lutetium tungsten oxide (LuWO4) (Cmmm, orthorhombic)
functional: DFT-PBEsol
lowest optical phonon at the zone centre (negative if imaginary): 52.41 cm⁻¹

BeCd4SSe4 (Imm2)
functional: hybrid DFT (HSE06)
calculated band gap: 1.8 eV

Ni6Ge2Si (P-6, hexagonal)
functional: DFT-PBEsol
volume: 11 Å³/atom

Al2In4P3Sb3 (P3m1, trigonal), uniaxial strain ∥ [11-20]: +1.6%, transverse dimensions constant
functional: DFT (r2SCAN)
remark: without LO-TO splitting
highest zone-center phonon frequency: 420 cm-1

indium gallium arsenide (InGa3As4) (R3m, rhombohedral)
functional: DFT (r2SCAN)
lattice constant a: 4.084 Å
lattice constant c: 40.15 Å
density: 5.359 g/cm³
mean distance to the nearest neighbour: 2.471 Å

strontium telluride (SrTe) (Pm-3m, cubic), at the lattice parameters of BaTe
functional: hybrid DFT (HSE06)
calculated smallest direct gap: 1.227 eV
measured: unstrained SrTe (Fm-3m): smallest direct gap = 3.6 eV (optical spectroscopy)

MgGeN2 (R-3m, rhombohedral)
functional: DFT (r2SCAN)
hole mass (harmonic mean over directions): 0.685 m_e

Ru-Ir-Au compound RuIrAu2 (I-4m2, tetragonal)
functional: r²SCAN+SOC
density of states within about 0.2 eV of the Fermi level: 1.087 states/eV per atom

Ba2TeI2 (R-3m, rhombohedral)
functional: optB88-vdW
bulk modulus: 15 GPa

Pd-Ni-Sn compound PdNiSn2 (P4/mmm, tetragonal)
functional: DFT (r2SCAN)
volume: 17 Å³/atom

Cd2SiO4 (C2/m)
functional: HISS+SOC
calculated smallest direct gap: 3.496 eV

Mg-Y-Zn compound Mg2YZn4 (I4/mmm, tetragonal)
functional: DFT-PBEsol
remark: without LO-TO splitting
highest zone-center phonon frequency: 398 cm-1

Rb-Na-Bi compound RbNa2Bi (Fm-3m, cubic)
functional: hybrid DFT (HSE06)
formation energy: -0.4 eV/atom

Gd3GaO (Pm-3m), -1.2% uniaxial strain along [001]
functional: DFT (r2SCAN)
remark: not the ground state; without LO-TO splitting
highest zone-center phonon frequency: 385 cm-1

In5C3N (P6_3mc, hexagonal)
functional: DFT-PBEsol
lowest optical phonon at the zone centre (negative if imaginary): 31.42 cm⁻¹

SrBaKO6I (R3, rhombohedral)
functional: DFT (r2SCAN)
formation energy: -1.8 eV/atom

hafnium niobium molybdenum nitride (HfNbMo2N4) (P3m1, trigonal)
functional: DFT-PBEsol
lowest optical phonon at the zone centre (negative if imaginary): 78.42 cm⁻¹

Al2CuSe3I (Cm, monoclinic)
functional: DFT-PBEsol
volume: 25 Å³/atom

Nb-Re compound Nb5Re (P4/mmm, tetragonal)
functional: r²SCAN+rVV10
density of states within about 0.4 eV of the Fermi level: 0.875 states/eV per atom

WPtMo2S8 (P-6m2)
functional: rVV10
lowest optical phonon at the zone centre (negative if imaginary): 15.06 cm⁻¹

strontium thorium bromide (SrThBr6) (C2/m, monoclinic), at the lattice parameters of CaThBr6
functional: HSE06+D3(BJ)
lowest optical phonon at the zone centre (negative if imaginary): 10.89 cm⁻¹

sodium indium rhodium chloride (Na2InRhCl6) (R3, rhombohedral)
functional: DFT (r2SCAN)
net magnetic moment: 0.2 μB/atom

lanthanum copper selenide (LaCuSe2) (R-3m, rhombohedral)
functional: optPBE-vdW
lowest optical phonon at the zone centre (negative if imaginary): 54.15 cm⁻¹

scandium indium tungsten oxide (ScInW2O8) (P-3m1, trigonal)
functional: DD-r²SCANH
remark: doubtful: the result may owe much to the strain of another method's geometry
calculated band gap: 6.0 eV